PBEsol gives cubic perovskite LaAlO3 (under biaxial strain of -2% in the (111) plane) a lattice constant a of 3.734 Å, a mass density of 6.824 g/cm^3, a mean NN distance of 2.017 Å, a distance from oxygen to the closest atom in its first coordination shell of 1.867 Å, a d_max from O to its first coordination shell of 1.867 Å and an out-of-plane strain ε_⊥ for the (111) orientation of 1.014 %. When unstrained LaAlO3 (cubic, Pm-3m) is measured, a = 3.792 Å (cubic cell). When unstrained LaAlO3 (rhombohedral perovskite, R-3c) is measured, the density is 6.51 g/cm³.

PBEsol gives a freestanding sheet of TiMoTe4 (uniaxial strain of +2% parallel to the shortest primitive vector) a lattice constant a of 3.344 Å, a unit cell dimension b of 6.441 Å, a mean NN distance of 2.729 Å, a thickness excluding van der Waals radii of 4.154 Å, a distance from titanium to the closest atom in its first coordination shell of 2.724 Å and a d_max from Ti to its first coordination shell of 3.344 Å.

PBEsol gives RhCo7 [#12] (-2% [001] uniaxial strain) a lattice constant a of 8.608 Å, a unit cell dimension b of 5.029 Å, a unit-cell edge length c of 4.217 Å, a mass density of 9.891 g/cm^3, a mean NN distance of 2.433 Å and a distance from cobalt to the closest atom in its first coordination shell of 2.412 Å.

PBEsol gives AlNbO4 [#115] (at 10 GPa) a lattice constant a of 3.341 Å, a unit-cell edge length c of 5.003 Å, a mass density of 5.468 g/cm^3, a mean NN distance of 1.888 Å, a distance from niobium to the closest atom in its first coordination shell of 1.892 Å and a d_max from Nb to its first coordination shell of 1.892 Å.

PBE+U gives Ba2LaMnO5 [#4] a lattice constant a of 7.434 Å, a unit cell dimension b of 6.437 Å, a unit-cell edge length c of 7.636 Å and a conventional-cell β of 112.5 deg.

PBEsol gives Nb2TiVO8 [Pmmm] a lattice constant a of 2.952 Å, a unit cell dimension b of 6.640 Å, a unit-cell edge length c of 6.697 Å, a mass density of 5.220 g/cm^3, a mean NN distance of 1.981 Å and a distance from titanium to the closest atom in its first coordination shell of 1.980 Å.

PBEsol predicts that CrMnO4 [#65] (-1.5% [100] uniaxial strain) has a lattice constant a of 6.114 Å, a unit cell dimension b of 6.209 Å, a unit-cell edge length c of 2.869 Å, a mass density of 5.212 g/cm^3, a mean NN distance of 1.867 Å and a distance from oxygen to the closest atom in its first coordination shell of 1.859 Å.

LDA gives BaTiO3 [Amm2] a lattice constant a of 3.923 Å, a unit cell dimension b of 5.588 Å, a unit-cell edge length c of 5.598 Å, a mass density of 6.311 g/cm^3, a mean NN distance of 2.064 Å and a distance from titanium to the closest atom in its first coordination shell of 1.874 Å. As measured, it has a = 3.983, b = 5.675, c = 5.695 Å (diffraction, on the paper's own axes). As measured, BaTiO3 (P4mm) has a density of 6.02 g/cm³ (300 K).

PBE gives ZnSnO3 [R32] a lattice constant a of 5.346 Å, a unit-cell edge length c of 14.42 Å, a mass density of 6.478 g/cm^3, a mean NN distance of 2.056 Å and a shortest interatomic distance involving Sn of 2.061 Å.

PBEsol gives Sn2GeSeTe2 [#164] (under biaxial strain of -0.8% in the (0001) plane) a lattice constant a of 4.220 Å, a unit-cell edge length c of 10.67 Å, a mass density of 6.501 g/cm^3, a mean NN distance of 2.967 Å, a distance from germanium to the closest atom in its first coordination shell of 2.959 Å and a d_max from Ge to its first coordination shell of 2.959 Å.

PBEsol gives HfZr2NbN4 [#65] (under biaxial strain of +1.5% in the (001) plane) a lattice constant a of 6.462 Å, a unit cell dimension b of 9.128 Å, a unit-cell edge length c of 3.142 Å, a mass density of 9.137 g/cm^3, a mean NN distance of 2.245 Å and a distance from niobium to the closest atom in its first coordination shell of 2.281 Å.

PBE gives FePd [#221] (remark: not the ground state) a lattice constant a of 3.049 Å, a mass density of 9.507 g/cm^3 and a mean NN distance of 2.640 Å.

PBE gives NiAgIn3 [P3m1] a lattice constant a of 4.647 Å, a unit-cell edge length c of 5.545 Å, a mass density of 8.181 g/cm^3, a mean NN distance of 2.743 Å, a distance from nickel to the closest atom in its first coordination shell of 2.715 Å and a d_max from Ni to its first coordination shell of 3.110 Å.

r²SCAN gives ScLuAl2O6 [P21/c] (at 9 GPa) a lattice constant a of 7.746 Å, a unit cell dimension b of 5.188 Å, a unit-cell edge length c of 5.223 Å, a mass density of 5.886 g/cm^3, a mean NN distance of 1.844 Å and a distance from aluminum to the closest atom in its first coordination shell of 1.722 Å.

PBE predicts that RuAu4 [#166] (under biaxial strain of -0.75% in the (0001) plane) has a lattice constant a of 2.851 Å, a unit-cell edge length c of 36.28 Å, a mass density of 17.34 g/cm^3, a mean NN distance of 2.834 Å, a distance from gold to the closest atom in its first coordination shell of 2.822 Å and a d_max from Au to its first coordination shell of 3.016 Å.

PBEsol predicts that In2PbP2 [#63] (+1.6% [100] uniaxial strain) has a lattice constant a of 3.277 Å, a unit cell dimension b of 13.35 Å, a unit-cell edge length c of 11.21 Å, a mass density of 6.758 g/cm^3, a mean NN distance of 2.577 Å and a distance from indium to the closest atom in its first coordination shell of 2.634 Å.

LDA predicts that AgAu5Sn2 [Pm] (remark: doubtful) has a lattice constant a of 5.278 Å, a unit cell dimension b of 4.700 Å, a unit-cell edge length c of 5.846 Å and a conventional-cell β of 93.60 deg.

PBE predicts that Ru3Co2Cu [#6] has a lattice constant a of 4.481 Å, a unit cell dimension b of 2.633 Å, a unit-cell edge length c of 6.424 Å, a mass density of 10.62 g/cm^3, a mean NN distance of 2.523 Å and a conventional-cell β of 90.30 deg.

PBEsol gives R8 Ge a lattice constant a of 9.867 Å, a unit-cell edge length c of 5.860 Å, a mass density of 5.859 g/cm^3, a mean NN distance of 2.485 Å, a distance from germanium to the closest atom in its first coordination shell of 2.485 Å and a d_max from Ge to its first coordination shell of 2.535 Å. When Ge (diamond, Fd-3m) is measured, the density is 5.32 g/cm³ (298 K).

PBE+U gives Gd3Ni7B2 [#194] a lattice constant a of 5.120 Å and a unit-cell edge length c of 14.36 Å. In experiments on it, a = 5.115 Å (298 K).

PBEsol gives Na2Li2OI2 [I4/mmm] a lattice constant a of 4.666 Å, a unit-cell edge length c of 13.92 Å, a mass density of 3.612 g/cm^3 and a mean NN distance of 2.281 Å.

PBE+U gives LiScNiF6 [#150] a lattice constant a of 8.874 Å and a unit-cell edge length c of 4.646 Å.

PBE predicts that W3MoN4 [#25] (under biaxial strain of +0.8% in the (100) plane) has a lattice constant a of 2.857 Å, a unit cell dimension b of 5.839 Å, a unit-cell edge length c of 5.015 Å, a mass density of 13.96 g/cm^3, a mean NN distance of 2.187 Å and a distance from tungsten to the closest atom in its first coordination shell of 2.157 Å.

PBEsol gives GeSi5N8 [I-4] (+0.8% biaxial strain in the (001) plane) a lattice constant a of 6.552 Å, a unit-cell edge length c of 6.488 Å, a mass density of 3.876 g/cm^3, a mean NN distance of 1.754 Å, a distance from silicon to the closest atom in its first coordination shell of 1.738 Å and a d_max from Si to its first coordination shell of 1.766 Å.

PBEsol gives Li2MgPb [#194] a lattice constant a of 4.861 Å, a unit-cell edge length c of 8.631 Å, a mass density of 4.614 g/cm^3 and a mean NN distance of 2.832 Å.

PBE gives SnSi2 [#12] a lattice constant a of 13.63 Å, a unit cell dimension b of 4.131 Å, a unit-cell edge length c of 5.878 Å, a mass density of 3.877 g/cm^3, a mean NN distance of 2.443 Å and a conventional-cell β of 115.1 deg.

PBE gives Mg10TlGa [#5] (under biaxial strain of -3% in the (001) plane) a lattice constant a of 10.48 Å, a unit cell dimension b of 5.346 Å, a unit-cell edge length c of 9.855 Å, a mass density of 3.259 g/cm^3, a mean NN distance of 3.051 Å and a distance from gallium to the closest atom in its first coordination shell of 3.041 Å.

PBE predicts that HfZr3O8 [#38] (under biaxial strain of +0.75% in the (001) plane) has a lattice constant a of 3.642 Å, a unit cell dimension b of 7.280 Å, a unit-cell edge length c of 10.50 Å, a mass density of 6.918 g/cm^3, a mean NN distance of 2.081 Å and a distance from hafnium to the closest atom in its first coordination shell of 2.072 Å.

LDA predicts that TiTa3Co8 [#156] (-1.5% [0001] uniaxial strain) has a lattice constant a of 4.662 Å, a unit-cell edge length c of 7.458 Å, a mass density of 12.56 g/cm^3, a mean NN distance of 2.429 Å, a distance from cobalt to the closest atom in its first coordination shell of 2.300 Å and a d_max from Co to its first coordination shell of 2.359 Å.

PBE+D3(BJ) gives S [#152] (under biaxial strain of +2.4% in the (11-20) plane) a lattice constant a of 4.376 Å, a unit-cell edge length c of 4.517 Å, a mass density of 2.189 g/cm^3, a mean NN distance of 2.088 Å, a distance from sulfur to the closest atom in its first coordination shell of 2.088 Å and a d_max from S to its first coordination shell of 2.089 Å. As measured, unstrained S (Fddd) has a density of 2.06 g/cm³ (293 K).

rev-vdW-DF2 gives Sn4AsF4Cl [#8] (at 3 GPa) a lattice constant a of 9.036 Å, a unit cell dimension b of 7.395 Å, a unit-cell edge length c of 5.696 Å, a mass density of 5.775 g/cm^3, a mean NN distance of 2.333 Å and a distance from arsenic to the closest atom in its first coordination shell of 2.713 Å.

PBE+D3(BJ) predicts that MoReS2Se2 [P-6m2] (+0.8% biaxial strain in the (0001) plane) has a lattice constant a of 3.178 Å, a unit-cell edge length c of 12.46 Å, a mass density of 7.683 g/cm^3, a mean NN distance of 2.471 Å, a distance from selenium to the closest atom in its first coordination shell of 2.534 Å and a d_max from Se to its first coordination shell of 2.534 Å.